Simulation summary

Q: What does HISS give for SrTiH4 (R-3m)?
A: The cell volume per atom is 10 A^3/atom.

Task: estimate the r²SCAN result for NiCdC6N6 (Fm-3m).
Answer: bulk modulus 48 GPa

Q: What does rVV10+SOC give for NiO2 (Fm-3m)?
A: The N(E) within ~0.2 eV of EF is 0.791 states/eV per atom.

Task: estimate the HSE result for Zr6MoWN12 (Cm) (uniaxially strained by +1% along [010]).
Answer: theoretical band gap 2.5 eV

Task: estimate the PET-OMAD-S (machine-learned potential) result for Ta4ZrTe10 (R3m) (remark: doubtful: it includes the strain energy of another functional's geometry).
Answer: enthalpy of formation -0.4 eV/atom

Task: estimate the r²SCAN result for Ru7IrNi2 (P3m1).
Answer: cell volume per atom 13 A^3/atom

Q: What does AM05 give for CaC2 (I4/mmm) (+4.5% biaxial strain in the (001) plane, other dimensions held)?
A: The theoretical minimum direct band gap is 2.489 eV.

Task: estimate the HSE result for Au2CuPbTe4 (I-42m).
Answer: cell volume per atom 31 A^3/atom

Q: What does mBEEF give for Mn2RuAuSb2 (P-4m2)?
A: The cell volume per atom is 20 A^3/atom.

Task: estimate the WC result for inverse Heusler Mn2CoGe (ε_biax = -2.25% in the (001) plane).
Answer: N(E) within ~0.2 eV of EF 0.761 states/eV per atom, average Fermi velocity 1.272 10⁵ m/s, spin polarization ratio near the Fermi energy 93.37 % and max. atomic spin moment ms 2.491 Bohr magnetons

Task: estimate the GGA-PBEsol result for NiVO4 (P2/c) (uniaxially strained by -0.75% along [010]).
Answer: N(E) within ~0.4 eV of EF 0.439 states/eV per atom, spin polarization ratio near the Fermi energy 33.43 %, max. atomic spin moment ms 0.588 Bohr magnetons, strain energy 0.403 meV atom⁻¹ and uniaxial stress (tension positive) -1.782 GPa

Task: estimate the r2SCAN+rVV10 result for C10HgMn2O10 (P-1).
Answer: cell length a 6.092 Å, b-axis lattice constant 6.114 Å, cell length c 9.247 Å, density 2.895 g/cm3, avg. NN distance rNN 1.267 Å and shortest bond length from O to its first coordination sphere 1.144 Å
In the lab, it shows a = 6.325 Å (single crystal, single-crystal X-ray diffraction, on the paper's own axes).